Simulation summary

r2SCAN+D4 gives Hg2OCl [P-1, triclinic] an E_f of -0.55 eV per atom. r2SCAN+U predicts that ferric oxide [R3m, rhombohedral] has a crystal density of 4.95 g/cm3 and a ΔE vs. competing phases of 110 meV/atom. Experiment gives Fe2O3 (haematite, R-3c) a density of 5.3 g/cm³ (specific gravity). r2SCAN+rVV10 predicts that ordered Cs1.5Na0.5Pb4O9 [R-3m, rhombohedral] has a bulk modulus K of 43 GPa. r2SCAN+U predicts that TiVO3 [R3c, rhombohedral] has a volume per atom of 10.4 Å³/atom. GGA-PBE predicts that Pb2InBr5 [I4/mcm, tetragonal] has a net spin moment of 0.00 μB per atom. GGA-PBE gives gallium phosphate [P-1, triclinic] a volume per atom of 13.0 Å³/atom. Experiment gives GaPO4 (P3121) a volume of 12.60 Å³/atom (173 K, diffraction). r2SCAN+rVV10 gives GdLu3S6 [P21/m] a net spin moment of 0.70 μB per atom. r²SCAN gives Co4Pd3Pt [R-3m] a crystal density of 11.82 g/cm3, a ΔE vs. competing phases of 142 meV/atom, a cohesive energy Ec of 4.54 eV per atom and a density of states at the Fermi energy of 1.02 per eV per atom. r2SCAN+rVV10 predicts that Mn3Cu4P3 [Cmcm, orthorhombic] has a crystal density of 6.62 g/cm3, a ΔE vs. competing phases of 0 meV/atom, a cohesive energy Ec of 4.11 eV per atom and a density of states at the Fermi energy of 0.17 per eV per atom. r2SCAN+rVV10 gives Bi2Hg2Te3 [P-3m1] a volume per atom of 34.1 Å³/atom. GGA-PBE predicts that V5Mo3CrSn [Cm, monoclinic] has a bulk modulus K of 202 GPa. r²SCAN predicts that VMo9 [P4/m, tetragonal] has a crystal density of 9.86 g/cm3, a cohesive energy Ec of 5.58 eV per atom and a density of states at the Fermi energy of 0.54 per eV per atom. GGA-PBE predicts that InAlO3 [R3c, rhombohedral] has a bulk modulus K of 168 GPa. r²SCAN gives Zr3C2N [Immm, orthorhombic] a net spin moment of 0.00 μB per atom. r²SCAN gives nickel gallium sulfide [P-3m1, trigonal] an E_f of -0.74 eV per atom. G0W0 from r2SCAN predicts that ZrNCl [R-3m] (start: r²SCAN) has a minimum direct gap from r²SCAN-based G₀W₀ of 3.25 eV and an offset of the smallest direct gap above the band gap in G0W0 starting from r2SCAN of 0.33 eV. Measurements on it find a smallest direct gap of 3.4 eV (at an unstated temperature, by optical absorption).